Computed values

r²SCAN run on Zr₂V₃Ir [P6₃/mmc] finished: cell volume per atom = 16.5 Å³ per atom
GGA-PBEsol run on ordered Pb₂CdS₁.₅Se₁.₅ [C2/m] finished: cell volume per atom = 25.0 Å³ per atom
r2SCAN+D3(BJ) run on ordered ZrTe₂.₅S₀.₅ [Pm] finished: cell volume per atom = 28.3 Å³ per atom
GGA-PBEsol run on Sc2Si3Ge3 [C2/m] finished: cell volume per atom = 17.0 Å³ per atom
r²SCAN run on ordered Cu₂Zn₀.₅Hg₀.₅GeSSe₃ [Cm] finished: cell volume per atom = 21.6 Å³ per atom
r²SCAN run on FrAuSe [Cmcm] finished: cell volume per atom = 38.6 Å³ per atom
r2SCAN+D3(BJ) run on TeSe₃O₈ [Pm] finished: cell volume per atom = 14.2 Å³ per atom
r²SCAN run on Mn₂FePdCo₂ [P4mm] finished: cell volume per atom = 12.7 Å³ per atom
r²SCAN run on NbMo₂Rh [Ama2] finished: cell volume per atom = 15.8 Å³ per atom
HSE run on La2WO6 [Pmn21] finished: cell volume per atom = 15.0 Å³ per atom [lab value: volume 15.04 Å³/atom (298 K, diffraction)]
HSE06+D3 run on ZrSn₃Se₈ [P2/m] finished: cell volume per atom = 26.8 Å³ per atom
rigid-ion Morse (force field) run on SiO₂ [P2₁2₁2₁] finished: cell volume per atom = 13.3 Å³ per atom [lab value: volume 15.57 Å³/atom (diffraction)]
HSE run on PdSi₂ [Pnnm] finished: cell volume per atom = 15.6 Å³ per atom
r²SCAN run on Mg₅Rh₆Si [Cmmm] finished: cell volume per atom = 14.2 Å³ per atom
GGA-PBEsol run on AgAu₅Sn₄Sb₄ [P1̄] finished: cell volume per atom = 23.8 Å³ per atom
GGA-PBEsol run on Zr₄V₈W₄C₅N₃ [Fmm2] finished: cell volume per atom = 11.9 Å³ per atom